First-principles data

According to r2SCAN+rVV10, Cd4Te2SeS [I-42m] has a bulk elastic modulus of 50 GPa. At the r2SCAN+rVV10 level, B20 MnSi [P213] shows a ρ of 5.87 g/cm^3, a formation energy ΔE_cp relative to the most competing phases of -15 meV atom⁻¹, a crystal binding energy relative to isolated atoms of 4.51 eV per atom and a N(E_F) of 0.24 per eV per atom. Experimentally, MnSi (P213) has a density of 5.9 g/cm³ (cubic). According to DFT-r2SCAN, Ga6Fe6Ca [Immm] has a ρ of 7.03 g/cm^3, a formation energy ΔE_cp relative to the most competing phases of 43 meV atom⁻¹, a crystal binding energy relative to isolated atoms of 3.82 eV per atom and a N(E_F) of 0.54 per eV per atom. According to r2SCAN with independent particles and HSE06's gap, ordered BeTe0.5Se0.5 [I-42d] has an Abbe number V_d of 18.3, a spread in the absorption edge across light polarizations of 0.05 eV, a high-frequency dielectric constant ε_∞ in the independent-particle approximation of 6.29, a theoretical maximum solar cell efficiency for a film 500 nm thick of 0.0 % and an absorption coefficient at 589 nm of 0.00 per μm. According to DFT-r2SCAN, Fe4LuB [P6/mmm] has a ρ of 8.89 g/cm^3, a formation energy ΔE_cp relative to the most competing phases of 34 meV atom⁻¹, a crystal binding energy relative to isolated atoms of 5.05 eV per atom and a N(E_F) of 0.36 per eV per atom. According to DFT-r2SCAN, ordered PbZr0.5Ti0.5O3 [I4mm] has a high-frequency dielectric constant ε_∞ (r2SCAN) of 6.02. In experiments on PbZr0.5Ti0.5O3 (perovskite, P4mm), the electronic permittivity is 5.64 (film, spectroscopic ellipsometry). At the DFT-HSE06 level, HgNd2O4 [C2/m] (remark: 4f levels left out) shows a computed direct gap E_g^dir of 3.86 eV. According to DFT-r2SCAN, InIr2B2 [Cmmm] has a V/N of 12.3 Å3/atom. According to vdW-DF-cx, GeSiTe3 [P-31m] has an E_form of -0.06 eV per atom. At the HSEsol level, ordered Mg0.75Cd0.25Te [P-43m] shows a net spin moment of 0.00 μB per atom. According to DFT-r2SCAN, Ni2Ba2I [R-3m] has a G of 18 GPa and an elastic modulus of 46 GPa. According to r2SCAN+rVV10, SnPtYLi [F-43m] has a bulk elastic modulus of 106 GPa.